PrB2O4Cl (P-1); r2SCAN+rVV10; bulk modulus: 87 GPa
L10 VPt; PBE; bulk modulus: 244 GPa
Y5Mg3 (Im-3m, #229); PBE; bulk modulus: 40 GPa
L21 Ni2ZrAl; r²SCAN; bulk modulus: 164 GPa
CsCl-type RuSi (Pm-3m, #221); PBE; bulk modulus: 254 GPa
Pd2Au7In3 (P4/mmm, #123); r²SCAN; bulk modulus: 135 GPa
LuAg4 (I4/m, #87); r²SCAN; bulk modulus: 98 GPa
MoN2 (P63/mmc); r²SCAN; bulk modulus: 349 GPa [experimental value: MoN2 (3-layer polytype, R3m): bulk modulus = 77 GPa (powder, 300 K, synchrotron XRD in diamond-anvil cell)]
ReOs3B (P63mc, #186); r²SCAN; bulk modulus: 400 GPa
Ag5Au3Hg4P8 (P2/m); r2SCAN+rVV10; bulk modulus: 73 GPa
Fr2HgGeTe4 (I-42m); r2SCAN+rVV10; bulk modulus: 19 GPa
Be4MoO3N2 (P3m1, #156); r²SCAN; bulk modulus: 247 GPa
GdRhBi (P63mc, #186); r²SCAN; bulk modulus: 92 GPa
GdIr2Si (Cmcm, #63); r²SCAN; bulk modulus: 184 GPa
ScZrNi2 (Amm2, #38); r²SCAN; bulk modulus: 123 GPa
Ta5VIrAu (Pmm2, #25); r²SCAN; bulk modulus: 230 GPa